DFT results

compound  space group  theory  V/N [Å³ per atom]  expt.
MnGeBO5  Cmme  r2SCAN+U  9.6  -
Mg3Au  Pm-3n  DFT (r2SCAN)  19.1  Mg3Au (P-3c1): volume 19.73 Å³/atom (diffraction)
Be3P2 (triberyllium diphosphide)  P42/nmc  DFT (r2SCAN)  13.2  -
AgCdTeI  P3m1  r2SCAN+rVV10  34.8  -
Mn3Fe3Si2P  P-62m  DFT (r2SCAN)  11.8  -
beta-Mg3As2  P-3m1  r2SCAN+rVV10  21.0  Mg3As2 (Pn-3m): volume 22.70 Å³/atom (diffraction)
Ba2CuTaTe5  Cmcm  DFT (r2SCAN)  37.2  -
KZn2Po2  P21/c  DFT (r2SCAN)  31.6  -
Mg4VO5  R-3m  r2SCAN+U  9.4  -
BaCa2V18O48  P-1  r2SCAN+U  13.9  -
PbTiO4  P2/c  r2SCAN+rVV10  11.7  -
BiCoMn2O6  P2/c  r2SCAN+U+rVV10  10.6  -
MgC  R-3m  r2SCAN+rVV10  15.6  -
La2CuIn  Fm-3m  DFT (PBEsol)  26.9  -
AlSnAsO4  P-1  r2SCAN+rVV10  14.0  -
LaZnSiSb  P-4m2  r2SCAN+rVV10  23.6  -
FeSc2TaS6  P3m1  r2SCAN+rVV10  20.4  -
AgCo2O4  Pbcm  r2SCAN+U  12.0  -
TaVWCrAgAl  Amm2  DFT (r2SCAN)  15.6  -
MnOF  P-421m  r2SCAN+U  10.9  -
SiB4 (tetraboron silicide)  Cmc21  r2SCAN+rVV10  9.4  -
CuHgO2  P21/c  DFT (r2SCAN)  13.1  -
AlGe4  Pmma  DFT (r2SCAN)  21.5  -
Bi2WO7  P-1  r2SCAN+rVV10  14.0  -